First-principles data

| Compound | Space group | Case | Method | Remark | Result | lab value |
|---|---|---|---|---|---|---|
| Ir₂AlB | #63 | - | PET-OMat-S (machine-learned potential) | - | minimum optical phonon frequency ω_min at the Γ point (imaginary modes negative) 72.60 cm-1 | - |
| Cs₂HgSe₂ | #12 | - | PBEsol | - | average volume per atom 42.1 Å³ per atom | Cs2HgSe2 (Pbam): volume 39.83 Å³/atom (100 K, diffraction) |
| NiAs-type barium monoxide | #194 | -1.6% biaxial strain in the (11-20) plane | LDA | - | average volume per atom 19.2 Å³ per atom | - |
| WNi₇ | #187 | - | MS-B86bl | - | average volume per atom 11.0 Å³ per atom | - |
| CS₁₄ | #166 | at 0.5 GPa | r²SCAN+D3(BJ) | without LO-TO splitting | maximum zone-center phonon frequency (no LO-TO splitting) 1552 cm-1 | - |
| C₂₆H₁₈N₄Ni | #36 | - | HSE06 | - | theoretical VBM–CBM gap 2.25 eV | - |
| Yb2CN2Cl2 | C2/m | - | r2SCAN | 4f levels left out | theoretical minimum vertical band gap 5.477 eV | - |
| rhombohedral Bi | R-3m | -2% biaxial strain in the (10-10) plane | r²SCAN+D3(BJ) | - | density of electronic states g(E) within roughly 0.2 eV on either side of the Fermi level 0.071 states/eV per atom | - |
| CoPtNi₂Si₄ | #6 | - | BLYP | - | density of electronic states g(E) within roughly 0.2 eV on either side of the Fermi level 0.276 states/eV per atom | - |
| NbPd₆Cu | #38 | +3% biaxial strain in the (010) plane | r2SCAN | - | average volume per atom 15.3 Å³ per atom | - |
| CrIr2Ni9 | P4/mmm | on the lattice of CrFe2Ni9 | r2SCAN | - | theoretical VBM–CBM gap 0.00 eV | - |
| Ti₂N₂S | #36 | +2% uniaxial strain along [001] | HISS | - | theoretical minimum vertical band gap 2.597 eV | - |
| Ta₄Ru₅Al | #123 | - | r2SCAN | - | unit-cell edge length a 3.067 Å; c-axis length 16.28 Å; crystallographic density D_x 13.62 g/cm^3; mean nearest-neighbour distance 2.694 Å | - |
| YAgAl | #62 | - | HSE12s | - | density of electronic states g(E) within roughly 0.4 eV on either side of the Fermi level 0.483 states/eV per atom; relative energy E_rel (reference: Imm2 structure) 25.87 meV/atom | - |
| rock-salt GeC | Fm-3m | - | GAM | - | formation energy per atom 1.51 eV atom⁻¹ | - |
| Pb₃Cd₂Se₅ | #166 | +2% uniaxial strain along [11-20] | HSE06 | - | theoretical minimum vertical band gap 0.950 eV; ΔE vs. the undeformed cell 1.815 meV/atom; axial stress under uniaxial loading (tensile positive) 1.141 GPa | - |